Compound & Space group & System & Theory & Remark & Result & observed \\
\hline
AlGaSSe2 & Cc, monoclinic & - & r²SCAN+D4 & - & ⟨ε∞⟩ 4.724; static refractive index n(0) averaged over directions 2.174 & - \\
titanium orthosilicate & Cmmm, orthorhombic & - & N12 & - & polycrystalline shear wave velocity 5.993 km/s; Debye temperature (elastic) 955.3 K & - \\
Mo2IrRh & P4/mmm, tetragonal & - & GGA-PBEsol & - & average volume per atom 14.4 Å³/atom & - \\
Cs2PbF6 & P-3m1 & - & GGA-PBEsol & - & low-frequency dielectric constant 8.3 & - \\
Ti2V3Pd & R-3m, rhombohedral & - & AM05 & - & DOS within ~0.2 eV of EF 0.876 states/eV per atom & - \\
InGa4AsBi4 & R3m, rhombohedral & - & r²SCAN & doubtful; metallic, and in good metals electrons carry most of the heat; the lattice part leaves out scattering by electrons, so may be too high & mean phonon thermal conductivity κph at a temperature of 300 K 3.186 W m-1 K-1; lattice thermal conductivity in the c direction at 300 K 1.851 W m-1 K-1; average lattice thermal conductivity of the isotopically pure crystal at 300 K 3.199 W m-1 K-1 & - \\
ScZrRuPt & F-43m, cubic & (001) in-plane biaxial strain of -1% & HSE & - & DOS within ~0.2 eV of EF 0.553 states/eV per atom; ⟨vF⟩ 5.092 10⁵ m/s; strain energy per atom -5.232 meV/atom; mean in-plane stress σ∥ (positive = tensile) 3.539 GPa & - \\
xenon & P63/mmc, hexagonal & at p = 4.5 GPa & rVV10 & - & average volume per atom 40.5 Å³/atom & - \\
Zr3VC4 & Cmmm, orthorhombic & in the Zr3TaC4 lattice & HSE & - & DOS within ~0.2 eV of EF 0.244 states/eV per atom & - \\
CaMgAu2Ga & I-4m2, tetragonal & - & r²SCAN+SOC & doubtful: it includes the strain energy of another functional's geometry & formation energy from the elements -0.66 eV/atom & - \\
BeZn4S3Te2 & R3m, rhombohedral & (10-10) in-plane biaxial strain of +1% & r²SCAN & - & lowest ω_opt(Γ) (< 0 if imaginary) 35.83 cm^-1 & - \\
KTlPdCl3Br & Pm, monoclinic & - & vdW-DF-cx & - & Γ-point frequency of the computational cell's topmost phonon branch 321.5 cm^-1; mixing enthalpy with respect to Amm2 Tl2PdCl3Br and Amm2 K2PdCl3Br 1.383 meV/atom & - \\
HgZn3S4 & R3m, rhombohedral & - & GGA-PBEsol & - & theoretical minimum direct band gap 0.794 eV & - \\
lanthanum polonide & Fm-3m, cubic & - & r²SCAN & - & average volume per atom 36.7 Å³/atom & - \\
Sn3Ge3Se2Te4 & Cm, monoclinic & - & GGA-PBEsol & - & cell parameter a 21.91 angstrom; lattice constant b 4.220 angstrom; c-axis length 7.453 angstrom; density ρ 6.335 g/cm³; average distance from each atom to its closest neighbor 2.870 angstrom; cell angle beta (conventional cell) 109.1 deg & - \\
CdZnSSe & P63mc, hexagonal & - & HSE & - & theoretical minimum direct band gap 2.246 eV & Cd0.5Zn0.5S0.5Se0.5 (wurtzite, P63mc): band gap = 2.45 eV (film, 300 K, optical transmission) \\
ZnPd2Cu & Fm-3m, cubic & (110) in-plane biaxial strain of +0.8% & HSE & - & lowest ω_opt(Γ) (< 0 if imaginary) 148.9 cm^-1 & - \\
Cs3Ag2I & P4/mmm, tetragonal & - & LDA & doubtful: it relaxed to a cell whose proportions differ from the given one's by over 8% & incompressibility 14 GPa & - \\
InGa3As2Sb2 & R3m, rhombohedral & (11-20) in-plane biaxial strain of +3% & r²SCAN0+SOC & - & theoretical minimum direct band gap 0.508 eV; mean in-plane stress σ∥ (positive = tensile) 3.840 GPa & - \\
ZnAu2Sn & Pm, monoclinic & - & optB86b-vdW & - & DOS within ~0.2 eV of EF 0.322 states/eV per atom; ⟨vF⟩ 8.844 10⁵ m/s & - \\
SrAgSCl & P4/nmm, tetragonal & +2.4% [001] uniaxial strain & r²SCAN+D3(BJ)-ATM & - & strain energy per atom 1.736 meV/atom; uniaxial normal stress (compression negative) 1.041 GPa & - \\
diiron trioxide & R-3c, rhombohedral & - & HSE & - & average volume per atom 8.7 Å³/atom & volume = 10.06 Å³/atom (diffraction) \\
SrZrPd2 & P4/mmm, tetragonal & (001) in-plane biaxial strain of -0.5% & PET-OMAD-S (machine-learned potential) & - & average volume per atom 21.2 Å³/atom & - \\
Zr2N & Pnnm, orthorhombic & - & TM & - & average volume per atom 16.0 Å³/atom & - \\